1. Ga₂Si₄O₁₁ in P1̄: r2SCAN+D3(BJ) calculated lowest direct bandgap 4.368 eV
2. ordered Ga₀.₄Al₀.₆P₀.₂Sb₀.₈ in R3m: r2SCAN volume per atom 27.3 Å³ per atom
3. Sc₂In₂YN₅ in C2/m: PBEsol minimum optical phonon frequency ω_min at the Γ point (imaginary modes negative) 113.6 cm⁻¹, average ε∞ 9.251, average κL at 300 K 7.526 W/mK, lattice thermal conductivity (κxx + κyy + κzz)/3 at 300 K with one isotope per element 7.529 W/mK, n∞ (orientational average) 3.042
4. Nb₄Mn in I4/m, (001) plane strained biaxially by +3%, remaining dimensions unchanged: r2SCAN (remark: without LO-TO splitting) top zone-centre optical mode 226 cm⁻¹
5. ordered Ba₀.₂₅Sr₀.₇₅HgIn in Pm: r2SCAN+SOC volume per atom 29.3 Å³ per atom
6. In3B3As4Sb2 in P3m1: r2SCAN E_form 0.25 eV per atom
7. TiW₂C₂ in Immm, cell parameters taken from TiNb₂C₂: r2SCAN DOS within ~0.2 eV of EF 0.456 states/eV per atom
8. NaZnAsO₄ in I4̄: SevenNet-0 (machine-learned potential) (remark: without LO-TO splitting) top zone-centre optical mode 783 cm⁻¹
9. AgCu₅ in P6̄2m: LDA E_form 0.08 eV per atom
10. RbKPtF₆ in P312: SevenNet-0 (machine-learned potential) Hill shear modulus 5.46 GPa, Young's modulus E in the Hill approximation 14.69 GPa, stiffness matrix element C11 30.43 GPa, stiffness matrix element C12 21.34 GPa, stiffness matrix element C13 10.16 GPa, stiffness matrix element C33 14.98 GPa
11. Pb₂CdI₆ in P3̄1m: DSH calculated lowest direct bandgap 3.857 eV
12. Ga4PAsSb2 in R3m, at 4.5 GPa: MS-PBEl DOS within ~0.2 eV of EF 0.020 states/eV per atom
13. Al₃P₂As in Cm: PBEsol calculated lowest direct bandgap 1.465 eV
14. CaAu2Ga3 in P6/mmm: r2SCAN E_form -0.44 eV per atom
15. Ti₄Ir₃PtGe₄ in P4̄3m: HSE06 (remark: doubtful: it includes the strain energy of another functional's geometry) mixing energy relative to TiPtGe and TiIrGe in the F4̄3m structure -2.694 meV/atom
16. GaAl₂N₃ in P6₃mc, -1% (0001) biaxial strain: HSE03 calculated band-gap energy 4.38 eV [lab value: GaAl2N3 (alloy, P63mc): band gap = 4.87 eV (film, optical transmittance and reflectance)]